Computed values

Within HSE, Rb2Zn3S4 in Ibam is found to have a computed least direct gap of 3.92 eV.

Within r²SCAN, LiAgSnF6 in R3 is found to have a computed least direct gap of 3.47 eV.

caesium zirconate (Cs2ZrO3) in Cmcm was studied in r²SCAN0, where its computed least direct gap equals 6.51 eV, its density equals 5.22 g/cm³ and its energy above competing phases equals -72 meV/atom. When it is measured, the density is 5.2 g/cm³ (orthorhombic, theoretical (X-ray) density).

monocalcium aluminate (CaAl2O4) in Fd-3m was studied in r²SCAN, where its computed least direct gap equals 5.30 eV.

Within r²SCAN+rVV10, Na2LiBiF6 in Pmn2_1 is found to have a computed least direct gap of 5.85 eV.

Within r²SCAN, La2CuRuO6 in P-1 is found to have a computed least direct gap of 0.14 eV.

Na2Be(CO3)2 in C2 was studied in PBE0, where its computed least direct gap equals 7.31 eV and its density equals 2.06 g/cm³.

W3Se4Br2Cl2 in Cm was studied in HSE, where its computed least direct gap equals 1.50 eV.

Within r²SCAN+U, rubidium hexafluorotitanate (Rb2TiF6) in P-3m1 is found to have a computed least direct gap of 5.65 eV.

PbZnF6 in R-3 was studied in GGA-PBE, where its computed least direct gap equals 1.93 eV.

K2CoI4 in P21/m was studied in r²SCAN, where its computed least direct gap equals 1.84 eV.

Pt2InSe3 in R-3m was studied in HSE, where its computed least direct gap equals 0.72 eV.

TlAuS in Pnma was studied in HSE, where its computed least direct gap equals 1.55 eV and its computed band gap with spin-orbit coupling equals 1.16 eV.

NaFeS2 in R-3m was studied in r²SCAN, where its computed least direct gap equals 0.66 eV.

ordered Hg0.5Cd0.5O in Cmcm was studied in HSE, where its computed least direct gap equals 1.71 eV.

Cs2Zn3TeS3 in C2 was studied in HSEsol, where its computed least direct gap equals 3.36 eV, its computed band gap with spin-orbit coupling equals 3.23 eV, its density equals 4.60 g/cm³ and its energy above competing phases equals 33 meV/atom.

Within HSE, RbSrBr3 in Pnma is found to have a computed least direct gap of 5.73 eV.

Within HSE, Hf2O3Cl2 in C2/m is found to have a computed least direct gap of 6.53 eV, a density of 4.92 g/cm³ and an energy above competing phases of 74 meV/atom.

Within r²SCAN+U, Mn2TaMoO6 in P2_1/c is found to have a computed least direct gap of 2.68 eV.

Within HSE, potassium dioxide (KO2) in Immm is found to have a computed least direct gap of 2.64 eV and a density of 2.21 g/cm³. As measured, KO2 (tetragonal, I4/mmm) has a density of 2.14 g/cm³ (298 K).

Within HSE, SrCa2Br6 in R-3 is found to have a computed least direct gap of 5.71 eV.

CaCu2O2 in I-42d was studied in HSE, where its computed least direct gap equals 3.07 eV.

vacancy-ordered double perovskite cesium hexachlorohafnate was studied in HSEsol, where its computed least direct gap equals 5.55 eV, its computed band gap with spin-orbit coupling equals 5.47 eV, its density equals 3.88 g/cm³ and its energy above competing phases equals -68 meV/atom. In the lab, Cs2HfCl6 (Fm-3m) shows an optical gap of 5.6 eV (powder, photoluminescence excitation maximum of the intrinsic 375 nm emission) and a density of 3.9 g/cm³ (single crystal).

Within HSE, Mg3Zr2Cl2F12 in C2/m is found to have a computed least direct gap of 5.83 eV.

Bi2Ge2O7 in P-1 was studied in HSE, where its computed least direct gap equals 4.00 eV.

Within HSE, KNaHg2Cl6 in Pmc2_1 is found to have a computed least direct gap of 3.75 eV.

Within HSE, Hg2ZnTe2Cl2 in I2_12_12_1 is found to have a computed least direct gap of 2.42 eV.

Within r²SCAN+rVV10, CuAuS4 in P2_1/m is found to have a computed least direct gap of 1.05 eV.

Within HSE, RaBaBr4 in I41/amd is found to have a computed least direct gap of 5.62 eV.

Within HSE, wurtzite gallium(III) arsenide in P6_3mc is found to have a computed least direct gap of 1.44 eV. In experiments on GaAs (zincblende, F-43m), the band gap is 1.42 eV (300 K, spectroscopic ellipsometry).

Within optB88-vdW, ordered Sr0.5Ca0.5Br2 in P2/c is found to have a computed least direct gap of 4.52 eV.

Within r²SCAN+U, NiTiWO6 in P312 is found to have a computed least direct gap of 2.96 eV.